When Ca2AuCuP2 in P-6m2, hexagonal (+1% biaxial strain in the (10-10) plane) is calculated with SevenNet-0 (machine-learned potential), the volume is 20 Å³/atom.

We ran r2SCAN+rVV10 on PbSiO4 in P2221, orthorhombic (remark: doubtful: it relaxed to a cell whose proportions differ from the given one's by over 8%) and found that its volume is 17 Å³/atom.

When W3Al in Pm-3n is calculated with DFT-PBEsol, the volume is 15 Å³/atom.

We ran DFT (LDA) on CsLiS in P-6m2, hexagonal and found that its volume is 25 Å³/atom.

When Zr5TaPd2Zn4 in I4/mmm, tetragonal is calculated with PET-MAD-S 1.6 (machine-learned potential), the volume is 18 Å³/atom.

When MnAg3S4 in I-42m is calculated with MACE-MPA-0 (machine-learned potential), the volume is 22 Å³/atom.

When MgLaScCd in Imm2, orthorhombic is calculated with MACE-MPA-0 (machine-learned potential), the volume is 27 Å³/atom.

We ran AM05 on Cd2Zn2SeTe3 in Cm, monoclinic and found that its volume is 30 Å³/atom.

When CdHg2ZnS4 in R3m is calculated with PET-OMat-S (machine-learned potential), the volume is 25 Å³/atom.

We ran DFT (r2SCAN) on Ca2PF in Pmmn, orthorhombic (+3% biaxial strain in the (001) plane) and found that its volume is 22 Å³/atom.

We ran rVV10 on oxygen (O) in Cmcm, orthorhombic (at 6 GPa) and found that its volume is 10 Å³/atom.

We ran HSE03 on Ta3Nb5Mo4 in I4/mmm, tetragonal and found that its volume is 17 Å³/atom.

When TaRu7 in P-6m2, hexagonal is calculated with optB86b-vdW, the volume is 14 Å³/atom.

We ran DFT (LDA) on MgGa2Se3Te in P1, triclinic and found that its volume is 26 Å³/atom.

We ran OFR2 on RbCuSe in P63/mmc, hexagonal and found that its volume is 25 Å³/atom.

We ran optB86b-vdW on zinc-blende BeS in F-43m and found that its volume is 14 Å³/atom.

We ran r2SCAN+D3(BJ) on Zr3Ti3Ge2As in P-62m, hexagonal and found that its volume is 18 Å³/atom.

Measurements on unstrained AlN (P63mc) find a volume of 10.43 Å³/atom (diffraction). When w-aluminum nitride (-1% uniaxial strain along [0001]) is calculated with DFT (r2SCAN), the volume is 10 Å³/atom.

We ran hybrid DFT (HSE06) on BaSrCu2Ga2 in P-3m1, trigonal and found that its volume is 26 Å³/atom.

When ZrTeHBr in R3m, rhombohedral is calculated with BEEF-vdW, the volume is 23 Å³/atom.

When BaSiSe3 in C2/m is calculated with HISS, the volume is 29 Å³/atom.

Experiment gives unstrained V2O3 (R-3c) a volume of 9.86 Å³/atom (diffraction). When corundum-type V2O3 in R-3c (-2.4% biaxial strain in the (10-10) plane) is calculated with DFT (r2SCAN), the volume is 10 Å³/atom.

We ran DFT (r2SCAN) on Au3B2 in R-3c, rhombohedral and found that its volume is 14 Å³/atom.

When TaNbAsP in Pc, monoclinic is calculated with r2SCAN+SOC, the volume is 17 Å³/atom.

When Cu2GaAlO2Se2 in C2, monoclinic is calculated with hybrid DFT (HSE06), the volume is 17 Å³/atom.

We ran DFT-PBEsol on PbB2GeO6 in R-3, rhombohedral and found that its volume is 11 Å³/atom.

As measured, KLaO2 (R-3m) has a volume of 18.49 Å³/atom (diffraction). We ran PET-MAD-S 1.6 (machine-learned potential) on KLaO2 in R-3m, rhombohedral and found that its volume is 19 Å³/atom.

We ran DFT (r2SCAN) on K2NiF4-type Rb2MgF4 in I4/mmm, tetragonal (+1% uniaxial strain along [100]) and found that its volume is 16 Å³/atom.

We ran DFT-PBEsol on YGaN2 in P2/m, monoclinic and found that its volume is 12 Å³/atom.

When BaPtCd in Cmcm, orthorhombic is calculated with BEEF-vdW, the volume is 30 Å³/atom.

We ran DFT (LDA) on In7Pb2 in P-31m, trigonal and found that its volume is 26 Å³/atom.

In the lab, BeO (P63mc) shows a volume of 6.90 Å³/atom (diffraction). We ran r2SCANh on beryllium oxide (BeO) in Pm-3n, cubic and found that its volume is 8 Å³/atom.